* Ag3Cu5 (space group P2/m), +1.5% biaxial strain in the (001) plane: HLE17 calculated bandgap energy 0.0 eV
* Y₄C₃ (space group I-43d), at 1.5 GPa: hybrid DFT (HSE06) calculated bandgap energy 1.1 eV
* MgMnGe (space group P4/nmm): DFT (LDA) calculated bandgap energy 0.0 eV
* Na₂AuGaF₆ (space group C2/m): hybrid DFT (HSE06) calculated bandgap energy 4.4 eV
* CsNa₂AsSe₄ (space group I-42m), lattice parameters set to CsNa₂SbSe₄ values: hybrid DFT (HSE06) calculated bandgap energy 2.5 eV
* MgHf₄TiNi₆ (space group Imm2), -0.5% equibiaxial strain in (001): vdW-DF2 calculated bandgap energy 0.0 eV
* MnCdAl₂ (space group I4/mmm), lattice parameters set to MnGaAl₂ values: hybrid DFT (HSE06) calculated bandgap energy 0.0 eV
* CaHOBr (space group P6₃mc): hybrid DFT (HSE06) calculated bandgap energy 5.8 eV
* YSb (space group Pm-3m), lattice parameters set to LaSb values: HSEsol calculated bandgap energy 0.0 eV
* Lu6O3N2 (space group C2/m), +1.5% biaxial strain in the (100) plane, other dimensions held: DFT (r2SCAN) calculated bandgap energy 0.0 eV
* IrPtNi₂Al₄ (space group I4mm): HSE12s+SOC calculated bandgap energy 0.0 eV
* MnFePt₄Ga₂ (space group P4/mmm): PBEsol+DMFT calculated bandgap energy 0.0 eV
* NaBa₄Ta₃O₁₂ (space group Im-3m), shear strain of +1.5% between the [110] and [001] directions: HSEsol+SOC calculated bandgap energy 4.5 eV
* PbGe₃ (space group P-4m2), +0.5% equibiaxial strain in (110): WC calculated bandgap energy 0.0 eV
* Nb₂Ti₃V₄ (space group P-3m1), +1% equibiaxial strain in (0001): hybrid DFT (HSE06) calculated bandgap energy 0.0 eV
* Ni2CoCuIn8 (space group P422), on the lattice of Ni2AgCuIn8: hybrid DFT (HSE06) calculated bandgap energy 0.0 eV
* Re4Fe2CoNi3 (space group P4mm): DFT (LDA) calculated bandgap energy 0.0 eV
* Sr₂Bi₂O₂Se₃ (space group C2/m): DFT (PBEsol) calculated bandgap energy 1.1 eV
* Pd₂Al (space group P6₃/mmc): PBEsol+DMFT calculated bandgap energy 0.0 eV
* C₃H₉ClSi (space group P2₁/m): r²SCAN+D3(BJ) calculated bandgap energy 6.5 eV
* ordered Sc₂Zn₀.₅Cd₀.₅Ga (space group P4/mmm): r²SCAN-L calculated bandgap energy 0.0 eV
* wurtzite ZnTe (space group P6₃mc), -2.4% equibiaxial strain in (10-10), other strain components zero: hybrid DFT (HSE06) calculated bandgap energy 2.3 eV [lab value: ZnTe (P63mc): band gap 2.3 eV (nanostructure, micro-photoluminescence of single nanowires at room temperature)]
* CdSr₂O₃ (space group Immm): DFT (PBEsol) calculated bandgap energy 1.9 eV
* HfPtS3Te (space group P3m1), on the lattice of TiPtS3Te: hybrid DFT (HSE06) calculated bandgap energy 0.5 eV